Simulation summary

trigonal GeSi<sub>5</sub> (P3m1, #156), 4 GPa
functional: HSE06@PBE
calculated minimum direct energy gap: 2.003 eV

orthorhombic Li<sub>2</sub>Ga<sub>2</sub>SeTe<sub>3</sub> (Fmm2, #42), 4.5 GPa
functional: PBE+D4
V/N: 22 Å^3/atom

rhombohedral Zn<sub>4</sub>OSe<sub>3</sub> (R3m, #160)
functional: PBE+U
V/N: 20 Å^3/atom

monoclinic NbW (P2<sub>1</sub>/m, #11), 12 GPa
functional: PBE
V/N: 16 Å^3/atom

VInO3 (R3c)
functional: CHGNet 0.3.0 (machine-learned potential)
wavenumber of the lowest-lying optical phonon at the Brillouin zone centre (negative if imaginary): 43.53 cm^-1

hexagonal B<sub>6</sub>N<sub>5</sub>As (P-62m, #189)
functional: LDA
calculated bandgap: 0.7 eV

orthorhombic Fe<sub>2</sub>CoPt (Cmcm, #63), sheared by +4.5% between the [010] and [100] axes
functional: WC
electronic density of states near the Fermi level (within about 0.2 eV): 0.817 states/eV per atom
degree of spin polarisation around E<sub>F</sub>: -47.55 %
maximum local spin moment: 2.682 μ_B

monoclinic HfZrSiGe (Pm, #6), +1% (001) biaxial strain
functional: PBEsol
V/N: 18 Å^3/atom

trigonal ScCu<sub>2</sub>InO<sub>4</sub> (P-3m1, #164)
functional: PBE
electron effective mass m*: 0.49 m_0

rhombohedral In<sub>2</sub>TeS (R-3m, #166)
functional: PET-OMat-S (machine-learned potential)
elastic stiffness constant C<sub>44</sub>: 13.41 GPa
Poisson's ratio (Hill): 0.375
polycrystalline longitudinal sound velocity: 3.255 km s⁻¹
polycrystalline transverse sound velocity: 1.457 km s⁻¹
θ<sub>D</sub> from the mean sound velocity: 163.2 K

cubic Mn<sub>3</sub>SnC (Pm-3m, #221), at the lattice parameters of Mn<sub>3</sub>GeC
functional: PBE
magnetic moment per atom: 0.6 Bohr magnetons per atom
expt.: unstrained Mn3SnC (cubic antiperovskite, Pm-3m): saturation moment per atom 0.234 μB (powder, 5 K, SQUID magnetization)

orthorhombic Hf<sub>3</sub>Ni<sub>2</sub>Si<sub>3</sub> (Cmcm, #63), +1.5% (001) biaxial strain
functional: LDA
V/N: 15 Å^3/atom
expt.: unstrained Hf3Ni2Si3 (Cmcm): volume 15.35 Å³/atom (diffraction)

tetragonal In<sub>2</sub>Al<sub>5</sub>As<sub>7</sub> (I-4m2, #119)
functional: PBEsol
calculated bandgap: 1.0 eV

defect chalcopyrite CdIn<sub>2</sub>Te<sub>4</sub>
functional: HSE06@PBE
calculated bandgap: 1.5 eV
expt.: band gap 1.15 eV (293 K, indirect, unpolarized, optical absorption)

orthorhombic GaAlNSb (Pmm2, #25)
functional: PBE
V/N: 19 Å^3/atom

Ti<sub>2</sub>InC MAX phase, +1.5% (11-20) biaxial strain
functional: PBEsol
a-axis lattice constant: 3.139 Å
unit-cell parameter c: 14.24 Å
density: 6.149 g/cc
⟨d<sub>NN</sub>⟩: 2.342 Å
distance from carbon to the closest atom in its first coordination shell: 2.109 Å
d<sub>max</sub> from C to its first coordination shell: 2.131 Å
expt.: unstrained Ti2InC (MAX phase, P63/mmc): a = 3.13, c = 14.06 Å; unstrained Ti2InC (P63/mmc): density 6.2 g/cm³ (theoretical density from lattice parameters)

trigonal Ge<sub>3</sub>Si (P-3m1, #164), +1.6% strain along the [0001] axis, no transverse cell relaxation
functional: PET-OMAD-S (machine-learned potential)
wavenumber of the lowest-lying optical phonon at the Brillouin zone centre (negative if imaginary): 51.99 cm^-1

rhombohedral Sc<sub>2</sub>Hf<sub>3</sub>C<sub>4</sub>P (R3m, #160)
functional: MACE-MPA-0 (machine-learned potential)
wavenumber of the lowest-lying optical phonon at the Brillouin zone centre (negative if imaginary): 67.28 cm^-1

orthorhombic Tm<sub>2</sub>Pr<sub>3</sub>Ni<sub>2</sub>Cd<sub>4</sub> (Pbam, #55)
functional: PBE
enthalpy of formation: -0.4 eV/atom

α-BiNbO<sub>4</sub>, sheared by +4.5% between the [100] and [010] axes
functional: r²SCAN
remark: doubtful
electron effective mass m*: 1.10 m_0

Ga3Al3As2PSb3 (P31c)
functional: PBE+D3(BJ)
remark: doubtful: it includes the strain energy of another functional's geometry
enthalpy of formation: -0.2 eV/atom

rhombohedral InAlO<sub>3</sub> (R32, #155)
functional: PBE
low-frequency dielectric constant: 14

rhombohedral Sc<sub>7</sub>InN<sub>8</sub> (R-3m, #166)
functional: PBE
V/N: 12 Å^3/atom

tetragonal Hg<sub>3</sub>STe<sub>2</sub> (I-4m2, #119)
functional: Stillinger-Weber (force field)
G<sub>H</sub>: 16.18 GPa
Young's modulus (Voigt–Reuss–Hill average): 43.71 GPa
elastic stiffness constant C<sub>11</sub>: 70.89 GPa
elastic stiffness constant C<sub>12</sub>: 33.68 GPa
elastic stiffness constant C<sub>13</sub>: 41.24 GPa
elastic stiffness constant C<sub>33</sub>: 65.19 GPa